- ordered Ga0.8Al0.2P0.6As0.4 (R3m), under biaxial strain of +3% in the (10-10) plane, other dimensions fixed: DFT-PBEsol (remark: without LO-TO splitting) highest-frequency Γ mode without LO–TO splitting 397 cm⁻¹
- ordered Al0.75Ga0.25O (P1), -1.2% [001] uniaxial strain: GW (G0W0 from HSE06) calculated electronic band gap 4.51 eV
- Au2 Cu1 Fr1 Te2 (C2/m): r2SCAN+D3(BJ) (remark: doubtful: it includes the strain energy of another functional's geometry) formation energy per atom -0.36 eV atom⁻¹
- Ca1 Cl6 Mg1 Tl2 (R-3): hybrid DFT (HSE06) calculated minimum direct band gap 5.435 eV, hole effective mass (harmonic mean over directions) 1.858 m₀
- Y2Ni6B (Fm-3m): DFT-PBEsol V/N 12.8 Å³/atom
- K6 O1 Zn3 (C2/m), at the lattice parameters of K6Hg3O: rev-vdW-DF2 N(E) within ~0.2 eV of EF 0.438 states/eV per atom
- C2 Cu1 N2 Se2 (P-1), at the lattice parameters of CuC2N2S2: rVV10 (remark: without LO-TO splitting) highest-frequency Γ mode without LO–TO splitting 2113 cm⁻¹
- LuGaO3 (Imma): DFT-PBEsol calculated minimum direct band gap 3.535 eV
- K1 O2 Rb1 Zn1 (I4mm): B3PW91 calculated electronic band gap 3.82 eV
- CdSnAs2 (P-4m2), +1.2% biaxial strain in the (001) plane: Hartree-Fock calculated electronic band gap 5.07 eV; vs experiment: unstrained CdSnAs2 (chalcopyrite, I-42d): band gap 0.23 eV (infrared absorption)
- Si1 W2 (I4/mcm): DFT (r2SCAN) formation energy per atom -0.14 eV atom⁻¹
- Ga2 Pd1 Sr1 Zn1 (I-4m2): PET-OMAD-S (machine-learned potential) c44 25.08 GPa, VRH Poisson's ratio 0.344, longitudinal sound speed in the polycrystalline material 3.796 km s⁻¹, isotropic aggregate VS 1.852 km s⁻¹, Debye temperature ΘD from the average sound velocity 229.4 K
- B2 NiMn (Pm-3m): HISS (remark: without LO-TO splitting) highest-frequency Γ mode without LO–TO splitting 260 cm⁻¹
- Na1 P1 S2 (R3m): DFT-PBEsol V/N 18.3 Å³/atom
- Ba1 Pd1 Zn2 (R-3m), (0001)-plane biaxial strain: +2.4%: HSE12s+SOC N(E) within ~0.2 eV of EF 0.519 states/eV per atom, mean Fermi velocity ⟨vF⟩ 5.825 10⁵ m/s, strain energy per atom 10.29 meV per atom, avg. in-plane stress (+ = tension) 2.791 GPa
- As1 Ba1 Be1 H1 (P3m1): DFT-PBEsol V/N 17.7 Å³/atom